Calculated properties

When cubic NbO2 in Pa-3 is calculated with DFT (LDA), the calculated electronic band gap is 0.00 eV. When NbO2 (I41/a) is measured, the band gap is 0.88 eV.
When tetragonal FePt6Pd in P4/mmm is calculated with DFT (LDA), the calculated electronic band gap is 0.00 eV.
When monoclinic Hf2TiSe6 in C2/m (+0.5% uniaxial strain along [010]) is calculated with HSE06+D3, the calculated electronic band gap is 0.67 eV.
We ran RS-DDH on tetragonal SrCuSeF in P4/nmm (+0.75% biaxial strain in the (001) plane) and found that its calculated electronic band gap is 2.58 eV. Experimentally, SrCuSeF (P4/nmm) has an optical gap of 2.8 eV (at an unstated temperature, by optical transmission, on a film).
We ran DFT (r2SCAN) on rhombohedral TiNb2WC4 in R3m and found that its calculated electronic band gap is 0.00 eV.
When orthorhombic BeCu2SiS4 in Ama2 is calculated with DFT (LDA), the calculated electronic band gap is 1.10 eV.
We ran DFT (PBEsol) on tetragonal CoIrAl2 in I4/mmm (on the lattice of CoNiAl2) and found that its calculated electronic band gap is 0.00 eV.
When rhombohedral KMg4As3 in R-3m is calculated with HSEsol, the calculated electronic band gap is 1.47 eV.
When hexagonal Zn3S2Se in P63mc (at 6 GPa) is calculated with evGW0@r2SCAN, the calculated electronic band gap is 3.51 eV.
When cubic LaCoZn3 in Pm-3m (at 5 GPa) is calculated with DFT (r2SCAN), the calculated electronic band gap is 0.00 eV.
When B2 PuTe is calculated with LDA (VWN), the calculated electronic band gap is 0.00 eV.
We ran DFT (PBEsol) on monoclinic In2O3 in C2/m (at 4 GPa) and found that its calculated electronic band gap is 0.68 eV. In the lab, In2O3 (Ia-3) at ambient pressure shows a band gap of 2.8 eV (indirect).
When Mn4NiC2As in P-6m2 (-0.8% biaxial strain in the (11-20) plane) is calculated with hybrid DFT (HSE06), the calculated electronic band gap is 0.00 eV.
When orthorhombic PbSe in Amm2 (on the lattice of PbS) is calculated with r2SCAN-L, the calculated electronic band gap is 0.00 eV. In the lab, unstrained PbSe (rocksalt, Fm-3m) shows a band gap of 0.26 eV (direct).
When orthorhombic Y8C2BiP3 in Amm2 is calculated with hybrid DFT (HSE06), the calculated electronic band gap is 0.00 eV.
When ZnSnCl6 in R-3 (+3% biaxial strain in the (0001) plane) is calculated with DSH, the calculated electronic band gap is 4.04 eV.
When orthorhombic ZnSiO3 in Cmcm is calculated with hybrid DFT (HSE06), the calculated electronic band gap is 4.87 eV.
When Pb2SnHf3O9 in Cmmm is calculated with DFT (LDA), the calculated electronic band gap is 2.10 eV.
We ran hybrid DFT (HSE06) on trigonal Zr3NbIn2C2 in P3m1 and found that its calculated electronic band gap is 0.00 eV.
When triclinic SnSeTe in P1 (on the lattice of WSeTe) is calculated with optPBE-vdW, the calculated electronic band gap is 0.00 eV.
We ran hybrid DFT (HSE06) on cubic Ca8Pd in Fm-3m and found that its calculated electronic band gap is 0.00 eV.
When trigonal MnHfSb2 in P-3m1 is calculated with HSE12, the calculated electronic band gap is 0.00 eV.
We ran hybrid DFT (HSE06) on hexagonal Na6CdS4 in P63mc and found that its calculated electronic band gap is 3.03 eV. As measured, Na6CdS4 (P63mc) has a band gap of 2.92 eV (diffuse reflectance).
When C40 VSi2 in P6222 is calculated with hybrid DFT (HSE06), the calculated electronic band gap is 0.00 eV. When it is measured, the band gap is 0 eV (a metal, no gap).
When rhombohedral ordered Sn2.5Si0.5N4 in R-3m is calculated with AM05, the calculated electronic band gap is 0.46 eV.
We ran DFT (PBEsol) on trigonal Nb6C5P in P-31m and found that its calculated electronic band gap is 0.00 eV.
When trigonal Lu2CN2O2 in P-3m1 is calculated with hybrid DFT (HSE06), the calculated electronic band gap is 5.19 eV.
When monoclinic SnMnS3 in P21/m (on the lattice of CoMnS3) is calculated with hybrid DFT (HSE06), the calculated electronic band gap is 0.00 eV.
We ran DFT (r2SCAN) on triclinic Cu2ZnSnO4 in P1 and found that its calculated electronic band gap is 0.66 eV.
When tetragonal MgCdCo2Ni2In2 in P-4m2 (at 4 GPa) is calculated with MS-PBEl, the calculated electronic band gap is 0.00 eV.
When PbIBr2 in C2/m is calculated with DFT (LDA), the calculated electronic band gap is 0.74 eV.
We ran hybrid DFT (HSE06) on monoclinic Nb2BiS6 in C2/m (-1.5% biaxial strain in the (001) plane, other dimensions held) and found that its calculated electronic band gap is 0.00 eV.